DFT results

As measured, N2 (Pa-3) at ambient pressure has a highest zone-centre phonon of 2328 cm⁻¹ (Raman). Within DFT (LDA), α-N (Pa-3, #205) (2 GPa) (remark: without LO-TO splitting) is found to have a highest zone-center phonon frequency of 2407 cm⁻¹.
ordered RbCl$_{0.25}$Br$_{0.75}$ (Pm-3m, #221) (+2.4% strain along the [110] axis, no transverse cell relaxation) was studied in PET-MAD-S 1.6+D3(BJ) (machine-learned potential) (remark: without LO-TO splitting), where its highest zone-center phonon frequency equals 107 cm⁻¹.
L12 ZrAl$_{3}$ (Pm-3m, #221) was studied in SevenNet-0 (machine-learned potential) (remark: without LO-TO splitting), where its highest zone-center phonon frequency equals 261 cm⁻¹.
TiCoGe (P-62m) (-3.6% uniaxial strain along [11-20], other dimensions held) was studied in DFT (PBEsol) (remark: without LO-TO splitting), where its highest zone-center phonon frequency equals 346 cm⁻¹.
Sn$_{2}$GePb$_{2}$ (R-3m, #166) was studied in DFT (LDA) (remark: without LO-TO splitting), where its highest zone-center phonon frequency equals 203 cm⁻¹.
BaScGeF (P4/nmm) (on the lattice of BaAlGeF) was studied in DFT (PBEsol) (remark: without LO-TO splitting), where its highest zone-center phonon frequency equals 284 cm⁻¹.
Within DFT (PBEsol), K2CdGeS4 (C2) (remark: without LO-TO splitting) is found to have a highest zone-center phonon frequency of 379 cm⁻¹.
Within PET-OMat-S+D3(BJ) (machine-learned potential), CdPbSeTe (P3m1) (remark: without LO-TO splitting) is found to have a highest zone-center phonon frequency of 166 cm⁻¹.
Within DFT (PBEsol), MgRh$_{2}$PdB (P4/mmm, #123) (remark: without LO-TO splitting) is found to have a highest zone-center phonon frequency of 564 cm⁻¹.
Within DFT (r2SCAN), Ag$_{4}$CuAu$_{3}$Bi$_{4}$ (I-42m, #121) (in the Ag$_{4}$CuAu$_{3}$Sb$_{4}$ lattice) (remark: without LO-TO splitting) is found to have a highest zone-center phonon frequency of 152 cm⁻¹.
Within PET-OMat-S (machine-learned potential), CsCl-type RhIn (under biaxial strain of -0.8% in the (110) plane) (remark: without LO-TO splitting) is found to have a highest zone-center phonon frequency of 175 cm⁻¹.
Within DFT (r2SCAN), CdHfO$_{3}$ (R-3, #148) (under biaxial strain of +0.8% in the (10-10) plane) (remark: without LO-TO splitting) is found to have a highest zone-center phonon frequency of 650 cm⁻¹.
Within hybrid DFT (HSE06), Zr$_{3}$Ti$_{6}$CN$_{2}$ (C2/m, #12) (remark: without LO-TO splitting) is found to have a highest zone-center phonon frequency of 666 cm⁻¹.
CsVTe$_{3}$ (C222$_{1}$, #20) (in the CsVSe$_{3}$ lattice) was studied in DFT (r2SCAN) (remark: without LO-TO splitting), where its highest zone-center phonon frequency equals 330 cm⁻¹.
NaZnAsO$_{4}$ (I-4, #82) (+1% strain applied along the [100] axis) was studied in DFT (PBEsol) (remark: without LO-TO splitting), where its highest zone-center phonon frequency equals 807 cm⁻¹.
Within SevenNet-0 (machine-learned potential), Mg2YCu2 (I4/mmm) (on the lattice of Mg2YPd2) (remark: without LO-TO splitting) is found to have a highest zone-center phonon frequency of 279 cm⁻¹.
Within DFT (PBEsol), PbGe (P63mc) (remark: without LO-TO splitting) is found to have a highest zone-center phonon frequency of 186 cm⁻¹.
Within DFT (r2SCAN), NaCd$_{2}$GaO$_{4}$ (I-42m, #121) (in the AgCd$_{2}$GaO$_{4}$ lattice) (remark: without LO-TO splitting) is found to have a highest zone-center phonon frequency of 631 cm⁻¹.
CdIn$_{2}$SiO$_{6}$ (R3, #146) (under biaxial strain of +0.75% in the (0001) plane) was studied in DFT (PBEsol) (remark: without LO-TO splitting), where its highest zone-center phonon frequency equals 670 cm⁻¹.
chalcopyrite CdSnSb$_{2}$ was studied in SG4 (remark: without LO-TO splitting), where its highest zone-center phonon frequency equals 179 cm⁻¹.
Rb$_{2}$KAu$_{3}$Bi$_{2}$ (R-3m, #166) (3 GPa) was studied in DFT (r2SCAN) (remark: without LO-TO splitting), where its highest zone-center phonon frequency equals 167 cm⁻¹.
Within DFT (PBEsol), Au$_{5}$Cu$_{4}$ (I4/mmm, #139) (remark: without LO-TO splitting) is found to have a highest zone-center phonon frequency of 181 cm⁻¹.
Within DFT (PBEsol), SrCa$_{2}$As$_{2}$ (P-3m1, #164) (remark: without LO-TO splitting) is found to have a highest zone-center phonon frequency of 216 cm⁻¹.
HfPd$_{2}$O$_{6}$ (P-31m, #162) was studied in DFT (r2SCAN) (remark: without LO-TO splitting), where its highest zone-center phonon frequency equals 736 cm⁻¹.